Calculated properties

- Be2 Hg1 Te5 Zn2 (space group I-4m2, #119): r2SCAN+rVV10 mean atomic volume 27 Å3/atom
- Al3 Ca1 O16 Si5 Tl1 (space group P-1, #2): r2SCAN+rVV10 magnetic moment 0.0 μB/atom
- Al3 In4 Mg1 N12 Sb1 Sn1 Zn2 (space group P1, #1): r²SCAN calculated minimum direct band gap 1.02 eV
- Ag1 C12 Hf16 S8 (space group R3m, #160): r²SCAN mean atomic volume 16 Å3/atom
- Cu3 H2 Ni1 Ru4 (space group P3m1, #156): r²SCAN formation energy per atom 0.1 eV per atom
- Cu2 Hf1 Si2 (space group P4/nmm, #129): r²SCAN mean atomic volume 14 Å3/atom
- Al1 In1 Rh2(110) (space group P4/mmm, #123): r²SCAN (remark: on (110), with the saddle 0.61 eV below the gas) ΔE‡_diss from H2(g) (r²SCAN) 0 eV
- Ba2 Ce1 N4 Nb1 (space group P4mm, #99): r²SCAN mean atomic volume 19 Å3/atom
- Cu1 F6 Na3 (space group Ia-3, #206): r2SCAN+U mean atomic volume 13 Å3/atom
- Mn1 Ni31 O32 (space group Immm, #71): r2SCAN+U modulus of rigidity 106 GPa, modulus of elasticity in tension 273 GPa
- Ga2 K1 Pt1(0001) (space group P-3m1, #164): r2SCAN+rVV10 E_vac − EF 2.6 eV
- K1 O4 Sc2 Ti1(0001) (space group R-3m, #166): r²SCAN E_vac − EF 2.9 eV
- C1 Ge3 Nb3 V2(11-20) (space group P63/mcm, #193): r2SCAN+rVV10 specific surface energy 2.3 J m-2
- Ca4 Fe2 K1 O11 Sb1 Ti1 (space group P21, #4): r²SCAN K0 64 GPa
- In2O3 (space group R-3m): r2SCAN+rVV10 formation energy per atom -1.7 eV per atom; vs observed: In2O3 (Ia-3): formation enthalpy = -925.8 kJ/mol (298 K, Kubaschewski thermochemical tables)
- Al2 In6 N10 Sn1 Zn1 (space group P1, #1): r²SCAN formation energy per atom -0.4 eV per atom
- Ge2 La1 Te1 Y2 (space group Pmmn, #59): r²SCAN mass per unit volume 6.10 g/cm³, cohesive energy 4.88 eV per atom, density of states at the Fermi energy 0.516 per eV per atom
- MnW17S36 (space group Amm2): r2SCAN+rVV10 (remark: the magnetic order is undecided) maximum magnetic moment on an individual atom 1.75 μB, magnetization 0.01 T
- Fe1 Ge2 Zr1(010) (space group Pbam, #55): r²SCAN E_vac − EF 3.6 eV
- Ir1 Li1 O3 (space group C2/m, #12): r²SCAN modulus of rigidity 33 GPa, modulus of elasticity in tension 90 GPa
- Sc2InGa2 (space group P4/mbm), (201) surface: r²SCAN specific surface energy 1.1 J m-2
- pyrochlore Lu2Ge2O7 (space group Fd-3m, #227): HSE06 optical dielectric constant 3.90, lowest optical phonon frequency at Γ 50 cm⁻¹, highest Γ-point phonon frequency including LO–TO splitting 790 cm⁻¹
- Hf8Al2Pb2N5 (space group P-3m1): r²SCAN mass per unit volume 11.80 g/cm³, cohesive energy 6.36 eV per atom, density of states at the Fermi energy 0.397 per eV per atom
- O7 V3(001) (space group C2, #5): r²SCAN (remark: perhaps lowered by a distortion) specific surface energy 0.5 J m-2